Simulation summary

AlGa3Se8 (P1)
functional: rVV10
bulk modulus: 23 GPa

Na2PtSe2 (Cmc2_1)
functional: PET-MAD-S 1.6 (machine-learned potential)
remark: without LO-TO splitting
highest zone-center phonon frequency: 224 cm⁻¹

MgIrPtZn (F-43m)
functional: r2SCAN meta-GGA
electron-phonon coupling constant λ: 0.128
electrons' mean free path at 300 K: 33.62 nm

Ti4W5 (P-3m1)
functional: PBEsol+DMFT
largest lasting moment of a d shell in the paramagnet: 0.151 μB
largest instantaneous moment of a d shell: 1.600 μB
mass enhancement of the quasiparticles: 1.074

NaLaIn2Cl6 (R3)
functional: PET-MAD-S 1.6 (machine-learned potential)
volume: 31.9 Å³ per atom

RhNiCuAl3 (P4mm)
functional: r2SCAN+rVV10
computed band gap: 0.00 eV

Mg3Zn3S2Te2Se2 (Cm)
functional: r2SCAN+D3(BJ)+SOC
volume: 24.9 Å³ per atom

Co2RhNi3Mg6 (Immm)
functional: HSE06 hybrid DFT
volume: 13.7 Å³ per atom

Ag2SnTe3 (Cmc2_1)
functional: PET-OMat-S (machine-learned potential)
bulk modulus: 36 GPa

YAuSn (P6_3mc)
functional: HISS+SOC
volume: 23.1 Å³ per atom
expt.: volume 22.87 Å³/atom (diffraction)

Hf2RhCu (P4/mmm)
functional: PET-OMAD-S (machine-learned potential)
remark: without LO-TO splitting
highest zone-center phonon frequency: 152 cm⁻¹

InGa4AlNP5 (Cm)
functional: DFT (PBEsol)
formation energy: -0.35 eV per atom

Hf5Pt3 (P-4m2), in the Ti5Pt3 lattice
functional: rev-vdW-DF2
remark: doubtful
density of states within about 0.2 eV of the Fermi level: 0.564 states/eV per atom

Ti2HfSn (Cmcm), in the Ti2TaSn lattice
functional: r2SCAN meta-GGA
mean distance to the nearest neighbour: 2.777 Å
mean distance from the Hf site to its 14 nearest neighbours: 3.051 Å

CsAu2RhCl6 (R-3)
functional: DFT (PBEsol)
remark: doubtful
static dielectric constant: 8.2

zinc blende CdS
functional: PBEsol+D3(BJ)
volume: 23.9 Å³ per atom
expt.: volume 24.81 Å³/atom (diffraction)

La2Zn2AsSbO2 (P4mm), (001) plane strained biaxially by +1.6%
functional: HSE06 hybrid DFT
lowest optical phonon at the zone centre (negative if imaginary): 51.78 cm⁻¹

Mg4InSn (P4/mmm)
functional: PET-MAD-S 1.6 (machine-learned potential)
remark: without LO-TO splitting
highest zone-center phonon frequency: 259 cm⁻¹

BaCaGe4Se10 (P1)
functional: DFT (PBEsol)
remark: doubtful
mean electron effective mass: 0.48 electron masses

AlPO4 (P21), +2.4% biaxial strain in the (001) plane, other dimensions held
functional: optB88-vdW
computed band gap: 5.30 eV
expt.: unstrained AlPO4 (phase not stated): optical gap 8.1 eV

CsRbK2ZnAs2 (R3m)
functional: r2SCAN meta-GGA
hole mass (harmonic mean over directions): 1.545 m_e

TiTa2C2 (Immm)
functional: HSE06 hybrid DFT
density of states within about 0.2 eV of the Fermi level: 0.313 states/eV per atom
shear modulus (Hill average): 127.8 GPa
Young's modulus (Hill average): 324.4 GPa
Poisson's ratio (Hill average): 0.269
longitudinal speed of sound in a polycrystal: 5.950 km/s
transverse speed of sound in a polycrystal: 3.346 km/s

YHfTaO6 (P42nm)
functional: BLYP
remark: doubtful: it includes the strain energy of another functional's geometry
formation energy: -3.50 eV per atom

Nb2Pb (I4/mmm)
functional: r2SCAN+SOC
volume: 19.8 Å³ per atom